Simulation summary

fcc Co | DFT-r2SCAN | cell volume per atom: 10.8 Å³ per atom; vs experiment: volume 11.17 Å³/atom (diffraction)
rhombohedral KNbO₃, +1% uniaxial strain parallel to [112̄0] | DFT-PBEsol | conduction-band effective mass: 0.61 mₑ
AlCu (space group P1̄) | DFT-PBEsol | cell volume per atom: 13.7 Å³ per atom; vs experiment: AlCu (C2/m): volume 14.03 Å³/atom (diffraction)
WMoSe₄ (space group P6̄m2), +1.5% (0001) biaxial strain, out-of-plane dimension fixed | GW (G0W0 from PBE) | theoretical E_g: 1.19 eV; vs experiment: Mo0.5W0.5Se2 (monolayer, P63/mmc): optical gap 1.65 eV (monolayer, 12 K, photoluminescence)